DFT results

Compound & Space group & Method & V/N [A^3/atom] & measured \\
\hline
AlCuTe2 & I-42d & r²SCAN+D4 & 27.1 & - \\
hexagonal InGaO3 & P63/mmc & MS2 & 11.6 & volume 11.42 Å³/atom (diffraction) \\